{"compound": "In3AlGa2P3As3", "space_group": "Cm, No. 8", "method": "PET-OMAD-S (machine-learned potential)", "bulk modulus B [GPa]": 64}
{"compound": "PdSeS", "space_group": "Pca21, No. 29", "method": "r²SCAN", "remark": "doubtful: it includes the strain energy of another functional's geometry", "E_f [eV/atom]": -0.3}
{"compound": "scandium gallium aluminum nitride Sc3GaAlN5", "space_group": "Cm, No. 8", "system": "neutral N vacancy (next to 1 Al and 5 Sc), relative to the pure elements, supercell of 30 atoms", "method": "r²SCAN", "E_f [eV]": 4.3}
{"compound": "IrNiGe2", "space_group": "Pmn21", "method": "MACE-MPA-0 (machine-learned potential)", "bulk modulus B [GPa]": 150}
{"compound": "Mg4CuAu3Sn4 intermetallic", "space_group": "P-43m, No. 215", "method": "GGA-PBE", "calculated density [g cm⁻³]": 7.604, "average nearest-neighbor distance [Å]": 2.734, "length of lattice vector a [Å]": 6.446, "average distance between Cu and its 8 nearest neighbours [Å]": 2.734, "average distance between Au and its 8 nearest neighbours [Å]": 2.812}
{"compound": "lanthanum manganese silicide LaMn2Si2", "space_group": "I4/mmm, No. 139", "method": "GGA-PBE", "density of states within about 0.4 eV of the Fermi energy [states/eV per atom]": 0.688, "spin polarisation of the electronic states near the Fermi level [%]": -22.54, "largest atomic spin magnetic moment [Bohr magnetons]": 1.860, "lab value": "ordered moment = 2.74 μB (for Mn, 4.2 K, neutron powder diffraction)"}
{"compound": "Ga2PN", "space_group": "P-4m2, No. 115", "method": "GGA-PBE", "calculated density [g cm⁻³]": 4.795, "average nearest-neighbor distance [Å]": 2.127, "average distance between N and its 4 nearest neighbours [Å]": 2.067, "average distance between P and its 4 nearest neighbours [Å]": 2.309}
{"compound": "zinc blende GaSb", "space_group": "F-43m, No. 216", "system": "Si-on-Sb substitution, sublattice concentration 1/16", "method": "GGA-PBEsol", "length of lattice vector a [Å]": 6.072, "mean dopant-site bond length (CN = 4) [Å]": 2.412, "change in cell volume per atom [%]": -2.008}
{"compound": "Ni3Sn intermetallic", "space_group": "Pmmn, No. 59", "method": "MACE-MPA-0 (machine-learned potential)", "E_f [eV/atom]": -0.2, "lab value": "Ni3Sn (LT, P63/mmc): formation enthalpy = -93.8 kJ/mol, or -0.243 eV/atom (298 K)"}
{"compound": "(110)-oriented zinc blende BP surface", "system": "slab thickness = 16.1 Å", "method": "HSE06@PBE", "calculated E_gap [eV]": 1.2, "lab value": "bulk BP (F-43m): band gap = 2.1 eV"}
{"compound": "wurtzite AlAs", "space_group": "P63mc, No. 186", "system": "Sn-on-Al substitution, sublattice concentration 1/24", "method": "GGA-PBE", "calculated largest E_g near the Fermi energy [eV]": 1.274, "calculated energy gap between occupied and unoccupied states [eV]": 0.000, "lab value": "undoped AlAs (zinc blende, F-43m): band gap = 2.1 eV (photoresponse of surface barrier contact)"}
{"compound": "tin silicide SnSi2", "space_group": "I4/mmm, No. 139", "system": "(110) surface plane, slab thickness = 4.7 Å", "method": "PW91+SOC", "remark": "doubtful: the k-mesh, or the interpolation on it, may be too coarse", "density of states within about 0.2 eV of the Fermi energy [states/eV per atom]": 0.529}